First-principles data

Formula & Symmetry & Case & Functional & Remark & IP [eV] & lab value \\
\hline
CsLiCrO4 & F-43m & (110) surface, 5.8 Å film & DFT-PBE & doubtful & 5.49 & - \\
alpha-GeSe & Pnma & sheet, 4 layers & DFT (LDA) & - & 4.78 & GeSe (orthorhombic (GeS-type, Pnma)): ionisation energy 5.47 eV (photoemission) \\
GeSnSSe & R3m, #160 & (11$\bar{2}$0) surface, 6.0 Å film & DFT (LDA) & - & 5.21 & - \\
Sn3S2Se4 & Cm & sheet, 1 layer & HSE06@PBE & doubtful & 6.42 & - \\
diamond cubic Si & Fd-3m & (111) surface, 9.4 Å film, hydrogen-capped & HSE06@PBE & - & 5.14 & - \\
Sc$_{3}$AlN$_{4}$ & C2/m, #12 & (010) surface, 6.2 Å film & DFT-r2SCAN & - & 3.60 & - \\
zinc-blende CdS & F$\bar{4}$3m, #216 & (110) surface, 12.4 Å film & DFT-HSE06 & - & 6.62 & CdS (phase not stated): ionisation energy 6.7 eV (single crystal, (110) face, 1x1 surface) \\
SnGeTe$_{2}$ & P4/mmm, #123 & (110) surface, 12.2 Å film & DFT-HSE06 & - & 4.33 & - \\
Hf$_{3}$S$_{4}$Se$_{2}$ & Cm, #8 & sheet, 2 layers & DFT-PBEsol & - & 5.86 & - \\
Ta2O5 & Pmmn & (010) surface, 19.5 Å film & DFT-PBEsol & - & 5.64 & - \\
delta-GaSe & P6$_{3}$mc, #186 & sheet, 1 layer & PBE0@PBE & - & 6.67 & GaSe (phase not stated): ionisation energy 5.4 eV \\
In$_{2}$GaP$_{3}$ & Imm2, #44 & (010) surface, 18.2 Å film & DFT-PBEsol & - & 5.07 & - \\
PtSiS & P2$_{1}$3, #198 & (001) surface, 11.7 Å film & DFT-r2SCAN & - & 5.67 & - \\
In$_{2}$TeSe & Cm, #8 & sheet, 2 layers & r²SCAN+D3(BJ) & doubtful & 5.44 & - \\
CdHgS2 & Pmn21 & (110) surface, 14.6 Å film & revTPSS & - & 5.73 & - \\
LaBC & I4mm, #107 & (100) surface, 9.9 Å film & LDA+SOC & - & 2.42 & - \\